HSE06+D3 predicts that Bi2S2BrI [Pmm2] has a theoretical band gap of 2.06 eV.
DFT (PBEsol) gives Al4In2P3Sb3 [P3m1] a volume of 26.2 Å³/atom.
vdW-DF-cx predicts that Cu3Si [I4/mmm] has a volume of 11.5 Å³/atom.
DFT (r2SCAN) predicts that Cu2SiSe3 [Imm2] has a longest distance from Si to its first shell of neighbours of 2.427 Å.
DFT (PBEsol) predicts that HfCs2F6 [Fm-3m] (remark: without LO-TO splitting) has a highest zone-center phonon frequency of 586 cm-1.
DFT (r2SCAN) predicts that MoHfCN [P-6] has a volume of 11.9 Å³/atom.
DFT (PBEsol) predicts that monoclinic NbAlO4 has a volume of 11.8 Å³/atom.
hybrid DFT (HSE06) predicts that Al2AgLiTeSe3 [Cm] has a highest zone-centre vibration of the computed cell of 401.1 cm⁻¹ and an energy of mixing from LiAgAl2Se4 and LiAgAl2Te4 in the I-42m structure of 9.644 meV/atom.
HISS gives Ga2Al5P4As3 [R3m] a theoretical band gap of 2.11 eV.
DFT (PBEsol) predicts that ZnMoO4 [P2/c] (-1.5% biaxial strain in the (100) plane) (remark: without LO-TO splitting) has a highest zone-center phonon frequency of 863 cm-1. Measurements on unstrained ZnMoO4 (P2/c) find a highest zone-centre phonon of 878 cm⁻¹ (powder, FT-Raman).
DFT (r2SCAN) predicts that ScAlN2 [Pmm2] (remark: without LO-TO splitting) has a highest zone-center phonon frequency of 783 cm-1.
r2SCAN0 gives half-Heusler IrHfAs [F-43m] a volume of 18.5 Å³/atom.
rVV10 predicts that YScGa2N4 [P4/mmm] (on the lattice of YScIn2N4) has a theoretical band gap of 0.00 eV.
DFT (r2SCAN) predicts that RbHS [R3m] (at 3 GPa) has a static dielectric constant of 5.3.
hybrid DFT (HSE06) predicts that Al4NP3 [P3m1] (remark: doubtful: it includes the strain energy of another functional's geometry) has a formation energy of -0.67 eV/atom.
hybrid DFT (HSE06) gives Al7ZnSr2 [P-4m2] (remark: doubtful: it includes the strain energy of another functional's geometry) a formation energy of -0.26 eV/atom.